{"formula": "TaSiC2", "sg": "P3m1", "xc": "MACE-MPA-0 (machine-learned potential)", "elastic stiffness coefficient c44 [GPa]": 5.63, "VRH Poisson's ratio": 0.412, "longitudinal wave speed cL in a polycrystal [km s⁻¹]": 5.496, "vt (polycrystal) [km s⁻¹]": 2.127, "θD from elastic constants [K]": 311.2}
{"formula": "Ir1 Ni1 Ru2", "sg": "P3m1, trigonal", "xc": "PET-OMat-S (machine-learned potential)", "elastic stiffness coefficient c44 [GPa]": 99.43, "VRH Poisson's ratio": 0.293, "longitudinal wave speed cL in a polycrystal [km s⁻¹]": 5.639, "vt (polycrystal) [km s⁻¹]": 3.053, "θD from elastic constants [K]": 427.4}
{"formula": "Li1 O6 Pb2 Re1", "sg": "Fm-3m, cubic", "xc": "GGA-PBE", "elastic stiffness coefficient c44 [GPa]": 51.23, "VRH Poisson's ratio": 0.329, "longitudinal wave speed cL in a polycrystal [km s⁻¹]": 3.971, "vt (polycrystal) [km s⁻¹]": 2.007, "θD from elastic constants [K]": 285.4}
{"formula": "C1 Nb1", "sg": "P-6m2, hexagonal", "xc": "MACE-MPA-0 (machine-learned potential)", "elastic stiffness coefficient c44 [GPa]": 48.69, "VRH Poisson's ratio": 0.389, "longitudinal wave speed cL in a polycrystal [km s⁻¹]": 7.772, "vt (polycrystal) [km s⁻¹]": 3.319, "θD from elastic constants [K]": 491.2, "experiment": "C1 Nb1 (Fm-3m): Debye temperature 742 K (from elastic constants, per gram-atom of alloy); C1 Nb1 (cubic, Fm-3m): Poisson's ratio 0.22 (293 K)"}
{"formula": "wurtzite InSb", "xc": "GGA-PBE", "remark": "doubtful", "elastic stiffness coefficient c44 [GPa]": 15.39, "VRH Poisson's ratio": 0.290, "empirical Vickers hardness estimate [GPa]": 2.709, "longitudinal wave speed cL in a polycrystal [km s⁻¹]": 3.356, "vt (polycrystal) [km s⁻¹]": 1.826, "θD from elastic constants [K]": 182.8, "experiment": "InSb (F-43m): Poisson's ratio 0.298 (isotropic average of measured elastic constants), longitudinal speed of sound 3.4 km/s, transverse speed of sound 1.91 km/s (293 K); InSb (zincblende, F-43m): Knoop hardness 223 kgf/mm², or 2.19 GPa (300 K), Debye temperature 200 K (0 K)"}
{"formula": "Ag2 Sb1", "sg": "R-3m, rhombohedral", "xc": "PET-OMAD-S (machine-learned potential)", "elastic stiffness coefficient c44 [GPa]": 28.70, "VRH Poisson's ratio": 0.382, "longitudinal wave speed cL in a polycrystal [km s⁻¹]": 3.459, "vt (polycrystal) [km s⁻¹]": 1.513, "θD from elastic constants [K]": 187.3}
{"formula": "Mo1 N5 Zr4", "sg": "R-3m, rhombohedral", "xc": "MACE-MPA-0 (machine-learned potential)", "elastic stiffness coefficient c44 [GPa]": 129.0, "VRH Poisson's ratio": 0.315, "longitudinal wave speed cL in a polycrystal [km s⁻¹]": 7.096, "vt (polycrystal) [km s⁻¹]": 3.687, "θD from elastic constants [K]": 537.8}
{"formula": "N1 P1 Zr2", "sg": "R-3m, rhombohedral", "xc": "PET-OMat-S (machine-learned potential)", "elastic stiffness coefficient c44 [GPa]": 132.6, "VRH Poisson's ratio": 0.255, "longitudinal wave speed cL in a polycrystal [km s⁻¹]": 7.128, "vt (polycrystal) [km s⁻¹]": 4.090, "θD from elastic constants [K]": 545.7}